Simulation summary

Q: What does DFT-HSE06 give for a P_O center (site 2 of 3) in MoO3-II (1 in 24) (remark: doubtful)?
A: The theoretical largest eigenvalue gap in the neighborhood of the Fermi level is 0.643 eV, the total spin magnetic moment of the cell is 0.500 μ_B and the largest atomic spin magnetic moment is 0.134 μ_B.
Measurements on undoped MoO3 (orthorhombic alpha-MoO3, Pnma) find a band gap of 3.2 eV.

Task: estimate the LAK result for Li2PbHfSe4 (space group Pmm2).
Answer: theoretical largest eigenvalue gap in the neighborhood of the Fermi level 0.803 eV and theoretical HOMO-LUMO gap 0.803 eV

Task: estimate the rev-vdW-DF2 result for a neutral Sr vacancy in SrTiO3 (space group Amm2) (40-atom cell).
Answer: theoretical largest eigenvalue gap in the neighborhood of the Fermi level 1.968 eV and theoretical HOMO-LUMO gap 0.000 eV
In experiments on undoped SrTiO3 (cubic perovskite, Pm-3m), the band gap is 3.3 eV (indirect, approximate).

Q: What does BLYP give for a neutral Se vacancy (site 4 of 5) in Cd3Zn3SSe5 (space group P3m1) (36-atom cell)?
A: The theoretical largest eigenvalue gap in the neighborhood of the Fermi level is 0.720 eV and the theoretical HOMO-LUMO gap is 0.720 eV.

Q: What does MS2 give for a Bi_Ge center in Ge2SiN4 (space group I-42d) (1 in 8) (remark: doubtful)?
A: The theoretical largest eigenvalue gap in the neighborhood of the Fermi level is 0.444 eV.

Q: What does PW91 give for Mg2GaAl3O8 (space group C2/m)?
A: The theoretical largest eigenvalue gap in the neighborhood of the Fermi level is 3.727 eV and the theoretical HOMO-LUMO gap is 3.727 eV.

Q: What does DFT-PBE give for ZnCd2S3 (space group Imm2)?
A: The theoretical largest eigenvalue gap in the neighborhood of the Fermi level is 1.236 eV and the theoretical HOMO-LUMO gap is 1.236 eV.

Q: What does DFT (LDA) give for a neutral Li interstitial in MoSSe (space group P-6m2) (36-atom cell)?
A: The theoretical largest eigenvalue gap in the neighborhood of the Fermi level is 0.345 eV and the theoretical HOMO-LUMO gap is 0.000 eV.
As measured, MoSSe (Janus 1H monolayer, P3m1) has an optical gap of 1.75 eV (monolayer, 77 K, photoluminescence).